Simulation summary

DFT-HSE06 run on BaTeCl [C2/m] finished: calculated bandgap = 2.43 eV
DFT (LDA) run on Ca2MgO3 [Immm] finished: calculated bandgap = 4.00 eV
DFT-HSE06 run on TiSi2-type Al2Ru, -2% biaxial strain in the (001) plane finished: calculated bandgap = 0.45 eV [lab value: unstrained Al2Ru (Fddd): band gap 0.3 eV (polycrystal, 95% dense, Arrhenius fit of resistivity above 500 K)]
DFT-HSE06 run on ZnPt2Fe [Pmmm], spins parallel finished: calculated bandgap = 0.00 eV
DFT-PBEsol run on TlLaS2 [R-3m] finished: calculated bandgap = 1.84 eV
evGW0@r2SCAN run on VTlF8 [Amm2] finished: calculated bandgap = 4.62 eV
HSEsol run on Pb3SnS4 [P-1], C2/m order with 42% unlike pairs finished: calculated bandgap = 0.44 eV
PBEsol0 run on Al4AsSb3 [R3m] finished: calculated bandgap = 1.64 eV
DFT-HSE06 run on ordered Cs0.5Rb0.5CuF3 [I422], at 2 GPa finished: calculated bandgap = 0.00 eV
DFT-HSE06 run on RuNb3C2N2 [P3m1], on the lattice of TaNb3C2N2 finished: calculated bandgap = 0.00 eV
DFT (LDA) run on C2H8N6NiS2 [P21/c], at 2 GPa finished: calculated bandgap = 1.40 eV
MS0 run on In3GaAl2P6 [C222] finished: calculated bandgap = 2.08 eV
evGW@r2SCAN run on Li2Ba2BiSb [Imma], +2% biaxial strain in the (001) plane, other dimensions held finished: calculated bandgap = 0.96 eV
DFT-HSE06 run on Rh2MnGe4 [P4/mmm] finished: calculated bandgap = 0.00 eV
DFT-PBEsol run on Sn2YLaSb2O12 [P31m], +1.5% biaxial strain in the (0001) plane finished: calculated bandgap = 1.78 eV
DFT-HSE06 run on MoAl3C4 [R-3m] finished: calculated bandgap = 0.00 eV